Simulation summary

formula & space group & functional & theoretical energy band gap [eV] & lab value \\
\hline
Au2NbSbO6 & C2/m & r2SCANh & 2.4 & - \\
Sr2RuO5 & C2/m & r2SCAN & 0.0 & - \\
CuZr2N3 & R-3m & HSE06 & 2.4 & - \\
Ta4Mn7Si & P-3m1 & r2SCAN & 0.0 & - \\
ZnInAsTe & R3m & an optimally tuned hybrid with spin-orbit coupling & 1.0 & - \\
Li2Fe2Os2O9 & P-3c1 & r2SCAN & 1.0 & - \\
delafossite CuGaO2 & R-3m & r2SCAN+U+rVV10 & 1.6 & band gap = 2.55 eV (powder, optical absorption) \\
Li3Fe(O2)3 & P6_322 & HSE06 & 2.3 & - \\
Mn9Si7N16 & P-4 & r2SCAN & 0.0 & - \\
MoSbO5 & Cc & r2SCAN+rVV10 & 0.0 & - \\
MnCr2O4 & Fd-3m & HSE06 & 3.8 & band gap = 2.5 eV (single crystal, 10 K, optical conductivity onset from reflectivity) \\
Mn4IrCu3 & P4mm & r2SCAN & 0.0 & - \\
Mn2GeWO6 & P-1 & HSE06 & 1.5 & - \\
Ag2GeS3 & Cmc2_1 & HSE06 & 1.6 & band gap = 2.04 eV (powder, UV-vis diffuse reflectance) \\
LiBeP & P6_3/mmc & r2SCAN & 1.8 & - \\
Rb2BaTe2O8 & R-3m & HSE06 & 4.7 & - \\
YNbO4 & I4_1/amd & HSE06 & 5.7 & YNbO4 (monoclinic fergusonite, C2/c): band gap = 4.56 eV (powder, 300 K, diffuse reflectance) \\
Ta2Mo2O11 & R-3m & HSE06 & 4.1 & - \\
BiSbF & P2_1/m & r2SCAN+rVV10 & 0.0 & - \\
ZnFeAuSe3 & P1 & r2SCAN+rVV10 & 0.0 & - \\
Cr2MoO7 & Cm & r2SCAN & 0.0 & - \\
Re(NH3)2O(OH)2·2H2O & P-1 & HSE06+D3 & 0.7 & - \\
Sr2YF7 & Cm & r2SCAN & 7.6 & - \\
TiNiGe & P63mc & r2SCAN & 0.0 & - \\